Calculated properties

Formula  Space group  System  Method  Remark  Volume [Å³ per atom]  experiment
Hf4Zr2CP5  Cm  -  MACE-MPA-0 (machine-learned potential)  -  16.9  -
hexagonal LiPd  P-6m2  -  r2SCAN  -  13.8  volume = 13.76 Å³/atom (diffraction)
rhombohedral IrCu  R-3m  -  SevenNet-l3i5 (machine-learned potential)  -  13.6  -
MnWSb2  P-3m1  at 1.5 GPa  PBEsol  doubtful: it relaxed to a cell whose proportions differ from the given one's by over 8%  18.7  -
tetragonal Na<sub>4</sub>RuO<sub>4</sub>  I4/m  -  PBE  -  13.7  -
trigonal Cd<sub>2</sub>ZnSe<sub>3</sub>  P3m1  +0.75% equibiaxial strain in (11-20)  PET-OMAD-S (machine-learned potential)  -  26.4  -
monoclinic GaAl<sub>3</sub>AsSb<sub>3</sub>  Cm  -  PET-MAD-S 1.6 (machine-learned potential)  -  27.7  -
Al7P3As4  C2  -1% biaxial strain in the (001) plane  SevenNet-l3i5 (machine-learned potential)  -  22.0  -
Ta<sub>2</sub>GaC MAX phase  -  -  PBEsol  -  14.0  -
high quartz (silica)  -  -  LDA  -  13.5  volume = 13.23 Å³/atom (diffraction)
HgZn3Te4  Cm  -  MACE-MPA-0 (machine-learned potential)  -  31.5  -
orthorhombic PbSrSn<sub>2</sub>Se<sub>6</sub>  Imm2  -  PBEsol  -  27.9  -
rhombohedral Mo<sub>2</sub>S<sub>3</sub>Se  R3m  -2% equibiaxial strain in (0001)  GFN1-xTB (tight binding)  doubtful: it relaxed to a cell whose proportions differ from the given one's by over 8%  17.6  -
rock-salt strontium telluride  Fm-3m  -  PET-MAD-S 1.6 (machine-learned potential)  -  37.4  -
monoclinic HfWO<sub>4</sub>  P2<sub>1</sub>/c  -  LDA  -  11.6  -
monoclinic Eu<sub>2</sub>Cu<sub>9</sub>Mn<sub>3</sub>P<sub>7</sub>  Pm  -  PBE+U  -  14.6  -
fcc tin  -  -  PBE+rVV10L  -  27.5  Sn (I41/amd): volume = 27.06 Å³/atom (298 K, diffraction)
tetragonal Zr<sub>3</sub>GeO<sub>8</sub>  I-42m  -  MACE-MPA-0 (machine-learned potential)  -  11.4  volume = 10.91 Å³/atom (diffraction)
trigonal Al<sub>3</sub>GaN<sub>4</sub>  P3m1  -  PET-MAD-S 1.6 (machine-learned potential)  -  10.7  -
GaAl2Sb3  Cmcm  -  PET-OMat-S (machine-learned potential)  -  29.0  -
trigonal WTi<sub>3</sub>CN<sub>3</sub>  P3m1  uniaxial [11-20] strain of +1%  PBE  -  10.3  -
hexagonal Zn<sub>2</sub>In<sub>2</sub>O<sub>5</sub>  P6<sub>3</sub>/mmc  +3% equibiaxial strain in (0001)  PBEsol+D3  -  13.3  -
RuNiAl2  P4/mmm  +0.8% uniaxial strain along [001]  PBE  -  12.9  -
hexagonal gallium nitride (GaN)  P-6m2  -  r²SCAN+D4  -  9.8  GaN (P63mc): volume = 11.52 Å³/atom (diffraction)
monoclinic Al<sub>3</sub>As<sub>2</sub>Sb  P2/m  -  PBEsol  -  19.8  -
cubic Mg<sub>2</sub>Ho<sub>3</sub>V<sub>6</sub>  Im-3m  -  PBE  -  19.5  -
L10 iron platinum  P4/mmm  -1.6% equibiaxial strain in (001)  WC  -  13.3  unstrained FePt (P4/mmm): volume = 13.70 Å³/atom (diffraction)
trigonal CaZnO<sub>2</sub>  P3m1  -3% equibiaxial strain in (11-20)  MACE-MPA-0 (machine-learned potential)  -  14.8  -
trigonal CdZn<sub>3</sub>S<sub>3</sub>Se  P3m1  +4.5% equibiaxial strain in (0001)  vdW-DF  -  25.8  -
Ta2Nb4C3  P-3m1  +1.5% uniaxial strain along [1-100]  PBE  -  14.2  -
NaSH  P21/m  -  PBE+D3(BJ)  -  16.3  -
orthorhombic CoNi<sub>3</sub>  Cmmm  +2% equibiaxial strain in (001)  MEAM (force field)  -  11.3  -